Simulation summary

According to rVV10, TiSn3Se8 (P2/m) (+3.6% uniaxial strain along [100], other dimensions held) has a DOS near E<sub>F</sub> (about ±0.4 eV) of 0.378 states/eV per atom, an energy relative to the unstrained structure of 9.206 meV/atom and a tension-positive uniaxial stress of 3.040 GPa.
At the r²SCAN+rVV10 level, cubic copper(I) nitride (under uniaxial strain of +3% in the [111] direction) shows a volume per atom of 14 Å3/atom. As measured, unstrained Cu3N (Pm-3m) has a volume of 13.87 Å³/atom (diffraction).
According to PET-MAD-S 1.6 (machine-learned potential), Ag<sub>2</sub>AlF<sub>5</sub> (Immm, no. 71) has a B<sub>0</sub> of 74 GPa.
According to r2SCAN meta-GGA, CdHgC4N4Se3S (P1) (remark: doubtful: two programs disagree under PBEsol) has a lattice parameter a of 4.545 Å.
According to HSE06 hybrid DFT, LaNiGe2Sn (I4mm) has an enthalpy of formation of -0.6 eV per atom.
At the DFT-LDA level, Na<sub>2</sub>YBiTe<sub>2</sub>Se<sub>2</sub> (P2/m, no. 10) shows a volume per atom of 28 Å3/atom.
According to DFT (PBEsol), InGa4N2As3 (R3m) (at 3 GPa) has a volume per atom of 18 Å3/atom.
At the r2SCAN meta-GGA level, SnSi<sub>5</sub>C<sub>6</sub> (P3m1, no. 156) shows a volume per atom of 11 Å3/atom.
According to DFT (PBEsol), Mg2SSe (I-42d) has an enthalpy of formation of -1.3 eV per atom.
At the HSE06 hybrid DFT level, LaPtPdAu (Pmmm, no. 47) (remark: doubtful: it includes the strain energy of another functional's geometry) shows an enthalpy of formation of -0.9 eV per atom.
At the DFT (PBEsol) level, ordered Hf<sub>0.5</sub>Zr<sub>0.5</sub>Ag (P4mm, no. 99) shows an elastic stiffness constant C<sub>13</sub> of 105.7 GPa, an elastic stiffness constant C<sub>33</sub> of 168.4 GPa, an elastic stiffness constant C<sub>44</sub> of 81.90 GPa, an intraband plasma frequency ω<sub>p</sub> (isotropic average) of 4.518 eV, an in-plane Drude plasma frequency of 4.682 eV and an ω<sub>p</sub> ∥ c of 4.172 eV.
According to vdW-DF-cx, Zr<sub>2</sub>HfC<sub>2</sub>N (P-3m1, no. 164) has a DOS near E<sub>F</sub> (about ±0.2 eV) of 0.176 states/eV per atom.
According to r2SCAN meta-GGA, LaPbSbO<sub>6</sub> (P312, no. 149) (at a pressure of 20 GPa) has a volume per atom of 13 Å3/atom.
At the PET-OMat-S+D3(BJ) (machine-learned potential) level, SnTeSe<sub>4</sub> (C2/m, no. 12) (remark: without LO-TO splitting) shows a top zone-centre optical mode of 238 cm-1.
According to HSE06 hybrid DFT, ScIrGa<sub>2</sub> (Cmcm, no. 63) (at a pressure of 6 GPa) has a calculated band-gap energy of 0.0 eV.
At the r²SCAN+SOC level, SnGe<sub>2</sub>C (R3m, no. 160) (biaxial ε<sub>∥</sub> = -2%, (0001) plane) shows a calculated band-gap energy of 0.0 eV.
At the r²SCAN+rVV10 level, SrAu2AlSn (Imm2) shows a volume per atom of 23 Å3/atom.
At the MS1 level, W3MoCo2 (Fmm2) (on the lattice of Nb3MoCo2) shows a DOS near E<sub>F</sub> (about ±0.2 eV) of 0.951 states/eV per atom.
According to optPBE-vdW, In<sub>2</sub>AlSb<sub>3</sub> (Cm, no. 8) has an enthalpy of formation of 0.0 eV per atom.
At the r2SCAN meta-GGA level, CoNi<sub>2</sub>Ga (P4/mmm, no. 123) (under uniaxial strain of -2% in the [001] direction) shows a DOS near E<sub>F</sub> (about ±0.2 eV) of 0.595 states/eV per atom, a mean magnitude of the group velocity on the Fermi surface of 2.853 10⁵ m/s, an electron spin polarization in an energy window around E<sub>F</sub> of -63.38 %, a largest local spin magnetic moment μ<sub>spin</sub> of 1.795 μB, an energy relative to the unstrained structure of 1.933 meV/atom and a tension-positive uniaxial stress of -2.640 GPa.
At the DFT (PBEsol) level, Gd<sub>3</sub>Te<sub>2</sub>Se (P-3m1, no. 164) (remark: not the ground state) shows an enthalpy of formation of -1.6 eV per atom.
According to r2SCAN meta-GGA, Nb<sub>6</sub>MoRh (Cmmm, no. 65) has an electron-phonon resistivity at 300 K of 12 μΩ cm.
According to HISS, MgScSe<sub>2</sub> (R-3m, no. 166) has a lowest Γ-point phonon frequency excluding acoustic modes (imaginary reported as negative) of 133.2 cm-1.
According to HSE06 hybrid DFT, Ti<sub>4</sub>Co<sub>7</sub>Ni (P2/m, no. 10) (at a pressure of 10 GPa) has a calculated band-gap energy of 0.0 eV.
According to SevenNet-l3i5 (machine-learned potential), L21 MnCo<sub>2</sub>Sn (under uniaxial strain of +3% in the [110] direction) has a volume per atom of 14 Å3/atom. In the lab, unstrained MnCo2Sn (Fm-3m) shows a volume of 13.57 Å³/atom (diffraction).
At the DFT (PBEsol) level, YPd<sub>2</sub>ZnGa<sub>2</sub> (P-3m1, no. 164) shows a basal-plane ρλ of 10.76 10⁻¹⁶ Ω m², a ρ × λ parallel to the c axis of 16.98 10⁻¹⁶ Ω m², a Poisson's ratio (Voigt–Reuss–Hill average) of 0.389, a polycrystalline longitudinal sound velocity of 4.152 km/s, a polycrystalline transverse sound velocity of 1.769 km/s and a Debye temperature derived from elastic moduli of 230.9 K.
At the SCAN+rVV10 level, Zr3N2 (R-3m) (at 3 GPa) shows a volume per atom of 14 Å3/atom.
According to DFT (PBEsol), AlB<sub>2</sub>PAs<sub>2</sub> (Imm2, no. 44) (under uniaxial strain of -2% in the [010] direction) has an energy relative to the unstrained structure of 4.356 meV/atom and a tension-positive uniaxial stress of -4.441 GPa.
According to r2SCAN meta-GGA, Y<sub>2</sub>CuZnAs<sub>2</sub>O<sub>2</sub> (P-4m2, no. 115) (biaxial ε<sub>∥</sub> = +0.8%, (110) plane) (remark: without LO-TO splitting) has a top zone-centre optical mode of 538 cm-1.
At the DFT (PBEsol) level, YScTi (I4mm, no. 107) shows a DOS near E<sub>F</sub> (about ±0.2 eV) of 1.643 states/eV per atom, a mean magnitude of the group velocity on the Fermi surface of 2.245 10⁵ m/s, a Voigt–Reuss–Hill shear modulus of 28.49 GPa, a polycrystalline Young's modulus (Hill) of 73.35 GPa, an elastic stiffness constant C<sub>11</sub> of 107.8 GPa and an elastic stiffness constant C<sub>12</sub> of 11.05 GPa.
According to DFT (PBEsol), Ti<sub>2</sub>CGe (R3m, no. 160) has a DOS near E<sub>F</sub> (about ±0.2 eV) of 0.449 states/eV per atom, a mean magnitude of the group velocity on the Fermi surface of 4.412 10⁵ m/s, an intraband plasma frequency ω<sub>p</sub> (isotropic average) of 4.732 eV, an in-plane Drude plasma frequency of 5.293 eV, an ω<sub>p</sub> ∥ c of 3.340 eV and a product of resistivity and electron mean free path, averaged over directions of 11.92 10⁻¹⁶ Ω m².
According to DFT-LDA, lanthanum vanadate (I4<sub>1</sub>/a, no. 88) (initial structure: I41/a) has an enthalpy of formation of -3.3 eV per atom.